Calculated properties

Formula  Symmetry  Case  experimental value  Method  Remark  Result
SiGe  Amm2  +3% shear strain between [100] and [001]  -  HSE06 hybrid DFT  -  calculated Eg (direct) 1.015 eV; strain energy Es 4.520 meV atom⁻¹; tangential stress 2.254 GPa
Na2CoSnI6  #146  -  -  r2SCAN meta-GGA  doubtful  bulk modulus B0 19 GPa
MgSO4  #82  -  MgSO4 (Pnma): volume 11.35 Å³/atom (293 K, diffraction)  DFT (PBEsol)  -  atomic volume 17.2 A^3/atom
Mg3ZnSe3Te  #6  -  -  PET-OMat-S (machine-learned potential)  without LO-TO splitting  highest Γ-point phonon frequency 286 cm⁻¹
ZnCd2HgS3Se  Pm  -  -  MS0  -  atomic volume 25.0 A^3/atom
Na2InSbI5Br  #1  -  -  DFT (PBEsol)  -  formation enthalpy -0.92 eV per atom
Ga3BP4  #115  +0.75% biaxial strain in the (001) plane  -  OFR2  -  strain energy Es 1.085 meV atom⁻¹; average in-plane stress (σxx + σyy)/2 (tensile > 0) 1.156 GPa
NiCu4  #87  -1.2% biaxial strain in the (001) plane  -  r2SCAN meta-GGA  -  out-of-plane strain ε⊥ for the (001) orientation 1.681 %
MgZn4SeTe4  #44  +1.2% uniaxial strain along [001]  -  r2SCAN meta-GGA  -  longest center-to-vertex distance in the Zn coordination polyhedron 2.648 angstrom; mean transverse strain ε_trans -0.432 %
Nb3CN2  #189  -  -  HSE06 hybrid DFT  -  near-Fermi-level density of states (DOS, window half-width ≈ 0.2 eV) 0.367 states/eV per atom
chalcopyrite-type ZnGeP2  -  -  band gap 2.0 eV (single crystal, absorption edge and electroreflectance)  HISS+SOC  -  calculated VBM–CBM gap 2.17 eV
CdIn2SiO6  #146  +2.25% biaxial strain in the (0001) plane, other dimensions held  -  r2SCAN meta-GGA  -  static dielectric constant ε0 16.2
Ga2TeSe  #99  -  -  HSE06 hybrid DFT  -  near-Fermi-level density of states (DOS, window half-width ≈ 0.2 eV) 0.316 states/eV per atom; average vF 10.06 10⁵ m/s; polycrystalline shear modulus in the Voigt-Reuss-Hill approximation 24.83 GPa; Young's modulus E in the Hill approximation 63.42 GPa; C11 126.0 GPa; C12 38.36 GPa
TaVNbRu  #99  -  -  HSE06 hybrid DFT  -  atomic volume 15.5 A^3/atom
SrPt3Si2  P6/mmm  -  -  DFT (PBEsol)  -  polycrystalline shear modulus in the Voigt-Reuss-Hill approximation 53.85 GPa; Young's modulus E in the Hill approximation 144.6 GPa; C11 188.8 GPa; C12 98.45 GPa; C13 142.5 GPa; C33 313.4 GPa
ZrNbAs  #139  +0.8% biaxial strain in the (001) plane  -  HSE06 hybrid DFT  -  near-Fermi-level density of states (DOS, window half-width ≈ 0.2 eV) 0.453 states/eV per atom; strain energy Es 2.621 meV atom⁻¹; average in-plane stress (σxx + σyy)/2 (tensile > 0) 2.657 GPa
GdMnFeSi2  #119  -  -  DFT (PBEsol)  -  atomic volume 15.0 A^3/atom
Ga5BN6  #156  -  -  DFT (PBEsol)  -  static dielectric constant ε0 13.9
Li3VO4  #121  -  Li3VO4 (Pmn21): optical gap 3.87 eV (single crystal, UV-visible transmission edge)  HSE06 hybrid DFT  -  calculated Eg (direct) 5.811 eV
ZnSnAsSb  R3m  -  -  PET-OMat-S (machine-learned potential)  without LO-TO splitting  highest Γ-point phonon frequency 215 cm⁻¹
Sc2HfTaO  #123  -  -  DFT (PBEsol)  -  lowest q = 0 optical phonon frequency ν_opt (minus sign if imaginary) 106.3 cm⁻¹
layered LiMoO2  R-3m  at 2 GPa  -  HSE12s  -  lowest q = 0 optical phonon frequency ν_opt (minus sign if imaginary) 271.4 cm⁻¹
hexagonal-diamond Ge  -  -2% uniaxial strain along [1-100]  -  HSE06 hybrid DFT  -  calculated VBM–CBM gap 0.33 eV
chalcopyrite AgAlS2  #122  at 1 GPa  AgAlS2 (chalcopyrite, I-42d) at ambient pressure: refractive index 2.3  r2SCAN meta-GGA  -  lowest q = 0 optical phonon frequency ν_opt (minus sign if imaginary) 34.72 cm⁻¹; average ε∞ 5.290; direction-averaged n(0) 2.300; double refraction (ne − no) -0.079
delta-Pd2Al3  #164  -  a = 4.219, c = 5.161 Å (D5_13), density 6.132 g/cm³ (X-ray)  r2SCAN meta-GGA  -  unit-cell edge length a 4.211 angstrom; lattice parameter c 5.176 angstrom; theoretical density 6.139 g/cm3; mean nearest-neighbour (NN) spacing 2.536 angstrom; shortest Pd nearest-neighbour distance 2.529 angstrom; longest center-to-vertex distance in the Pd coordination polyhedron 2.925 angstrom
diamond (C)  -  -0.5% uniaxial strain along [110]  unstrained C (diamond, Fd-3m): smallest direct gap 7.3 eV (Γ25'v to Γ15c)  DD-RSH-CAM  -  calculated Eg (direct) 7.580 eV
CaCu  #63  on the lattice of SrCu  -  r2SCAN meta-GGA  -  bulk resistivity at room temperature 11.6 uOhm cm
Cd3ZnSe4  P-43m  -  -  HSE06 hybrid DFT  -  calculated Eg (direct) 1.701 eV
VPt  #221  -  -  PBEsol+DMFT  -  largest long-lived d-shell local moment in the paramagnetic state 1.672 μB; largest instantaneous d-shell magnetic moment 2.419 μB; quasiparticle mass enhancement factor m*/mb 2.547
SrHfSb  #139  -  -  r2SCAN meta-GGA  -  near-Fermi-level density of states (DOS, window half-width ≈ 0.2 eV) 0.760 states/eV per atom
In3AlP4  #121  -  -  DFT (PBEsol)  without LO-TO splitting  highest Γ-point phonon frequency 414 cm⁻¹
KAgH3  #139  -  -  r2SCAN meta-GGA  -  calculated Eg (direct) 0.543 eV